Calculated properties

zinc-blende HgSe (#216) was studied in HSEsol, where its computed band gap equals 0.0 eV. In experiments on it, the band gap is 0.0 eV (zero-gap material).
Within GGA-PBEsol, Ta (Im-3m) is found to have a volume of 18 Å³ per atom. Measurements on it find a volume of 18.01 Å³/atom (diffraction).
delafossite CuGaO2 (#166) ((0001) biaxial strain, ε = +2%) was studied in GW (G₀W₀@PBE), where its computed band gap equals 2.1 eV. Measurements on unstrained CuGaO2 (R-3m) find a band gap of 2.55 eV (powder, optical absorption).
Within GGA-PBEsol, rock-salt ScSb (Fm-3m) (remark: doubtful: differences from other cells or methods may come from unequal k-meshes, smearings or other settings) is found to have a mean linear thermal expansion coefficient at 300 K of 11.61 10⁻⁶/K and a mean Grüneisen parameter at 300 K of 1.548.
Within SevenNet-0 (machine-learned potential), CN2Ta2V (#156) is found to have a lowest optical phonon at the zone centre (negative if imaginary) of 70.01 cm⁻¹.
Within GGA-PBEsol, ordered Mg0.5Zn0.5Se (#186) is found to have a long-wavelength refractive index (mean over directions) of 2.447.
NaCl-type AsSc was studied in GGA-PBEsol, where its resistivity at 300 K equals 14 μΩ cm. In the lab, it shows a resistivity of 219 μΩ cm (powder, 300 K, four-lead).
B2 AuZn (pressurized to 10 GPa) was studied in GGA-PBEsol, where its lattice constant a equals 3.067 Å, its density equals 15.10 g/cm³, its mean distance to the nearest neighbour equals 2.656 Å, its shortest distance from Au to its first shell of neighbours equals 2.656 Å, its longest distance from Au to its first shell of neighbours equals 2.656 Å and its change in volume equals -5.793 %. When AuZn (B2, Pm-3m) at ambient pressure is measured, a = 3.14 Å.
Within GGA-PBEsol, α-NbPd3 is found to have a density of 11.43 g/cm³, a mean distance to the nearest neighbour of 2.742 Å, a lattice constant a of 3.878 Å, a lattice constant c of 7.962 Å and a mean distance from the Pd site to its 12 nearest neighbours of 2.767 Å. When it is measured, a = 3.895, c = 7.913 Å (diffraction).
Within rSCAN, HgZn2SeTe2 (I-4m2) (remark: doubtful: it includes the strain energy of another functional's geometry) is found to have an energy of formation of -0.5 eV per atom.
Within r²SCAN, NaCl-type LaP ([001] axis strained uniaxially by +1.5%) is found to have a volume of 28 Å³ per atom. Experiment gives unstrained LaP (Fm-3m) a volume of 27.18 Å³/atom (diffraction).
Within GGA-PBEsol, RbCl (Pm-3m) is found to have a birefringence (extraordinary less ordinary index) of 0.000.
Within GGA-PBEsol, rock-salt CTi (#225) (+1.6% (001) biaxial strain, out-of-plane dimension fixed) is found to have a resistivity from phonons at 300 K (in the basal plane) of 14.64 μΩ cm, a resistivity from phonons at 300 K (along c) of 13.93 μΩ cm, an electron-phonon coupling constant λ of 0.213 and an electrons' mean free path at 300 K of 19.17 nm. As measured, unstrained CTi (cubic, Fm-3m) has a resistivity of 52.5 μΩ cm. As measured, unstrained CTi (face-centred cubic, Fm-3m) has a resistivity of 68 μΩ cm (298 K).
InLuN3Sc (#107) was studied in GGA-PBEsol, where its volume equals 12 Å³ per atom.
Within PBE0@PBE, antifluorite Na2S is found to have a computed band gap of 4.2 eV.
Pb2CdSTe2 (P-3m1) was studied in PET-OMAD-S (machine-learned potential), where its lowest optical phonon at the zone centre (negative if imaginary) equals 45.97 cm⁻¹.
Within GGA-PBEsol, zinc-blende CdSe (F-43m) is found to have an energy of formation of -0.6 eV per atom. Experimentally, CdSe (P63mc) has a formation enthalpy of -144.8 kJ/mol.
Within GGA-PBE, GeO2 (Cc) is found to have a volume of 17 Å³ per atom. Measurements on GeO2 (P42/mnm) find a volume of 9.26 Å³/atom (diffraction).
Within GGA-PBEsol, B2 YAu (Pm-3m) is found to have a density of 10.61 g/cm³, a mean distance to the nearest neighbour of 3.075 Å, a lattice constant a of 3.550 Å and a mean distance from the Au site to its 8 nearest neighbours of 3.075 Å. When it is measured, a = 3.559 Å (diffraction).
CNTi2 (#123) was studied in LDA (VWN), where its computed band gap equals 0.0 eV.
MoVN2 (P-6m2) was studied in SevenNet-l3i5 (machine-learned potential), where its energy of formation equals -0.6 eV per atom.
Within GGA-PBEsol, δ′-Al3Li (#221) is found to have a density of states within about 0.2 eV of the Fermi level of 0.324 states/eV per atom, a mean Fermi velocity of 11.50 10⁵ m/s, a shear modulus (Hill average) of 43.25 GPa, a Young's modulus (Hill average) of 106.8 GPa, an elastic constant C11 of 127.4 GPa and an elastic constant C12 of 36.74 GPa.
Within WC, NaMgGe (P4/nmm) (remark: doubtful) is found to have a density of states within about 0.2 eV of the Fermi level of 0.459 states/eV per atom.
fluorite-type Al2Pt (#225) was studied in GGA-PBEsol (remark: without LO-TO splitting), where its top optical phonon equals 299 cm⁻¹.
Within GGA-PBE, B3 OZn (+2% (001) biaxial strain, out-of-plane dimension fixed) is found to have a hole mass (harmonic mean over directions) of 0.358 m_e. Measurements on unstrained OZn (wurtzite, P63mc) find a hole mass of 0.59 m_e.
nitratine (NNaO3) (#167) was studied in PBE+D3 (remark: doubtful), where its hole mass (harmonic mean over directions) equals 6.983 m_e.
InGaSbP3 (P3m1) was studied in r²SCAN, where its computed band gap equals 0.0 eV.
Au (pressurized to 4 GPa) was studied in r²SCAN, where its resistivity at 300 K equals 2 μΩ cm. Measurements on Au (Fm-3m) at ambient pressure find a resistivity of 2.3 μΩ cm (bonding wire).
MoS4Sr (#88) was studied in GGA-PBEsol, where its elastic Debye temperature equals 199.3 K.
Within RPBE+D3, hcp Cd (#194) ((10-10) biaxial strain, ε = +0.75%) is found to have a mean Fermi velocity of 11.75 10⁵ m/s and a mean in-plane stress, positive in tension of 0.597 GPa.
Within GGA-PBEsol, AuInPd2Sn (#156) is found to have a bulk modulus of 128 GPa.
fluorite CdF2 (with the lattice vectors of CaF2) was studied in WC, where its hole mass (harmonic mean over directions) equals 2.721 m_e.